DFT results

crystal; space group; case; theory; remark; volume [Å³ per atom]; experiment
C20H8S2; P21/c; external pressure of 4.5 GPa; r2SCAN+D3(BJ); -; 8.8; C20H8S2 (P21/c) at ambient pressure: volume = 10.75 Å³/atom (173 K, diffraction)
PdB2F8; C2/m; -; r2SCAN+rVV10; doubtful: it relaxed to a cell whose proportions differ from the given one's by over 8%; 11.5; -
Cs2UO4; I4/mmm; (001) biaxial strain, ε = +0.75%; GGA-PBEsol; -; 20.4; -
Ga5NSb4; Imm2; -; GGA-PBEsol; -; 24.2; -